formula	space group	method	result	experiment
Lu4S5O	Cm	GGA-PBE	electron effective mass 0.47 electron masses	-
beta-Fe2PO5	-	GGA-PBE	largest spin moment on one atom 3.556 μB	Fe2PO5 (Pnma): ordered moment = 4.22 μB (for Fe, the larger of two iron sites, at 12.1 K)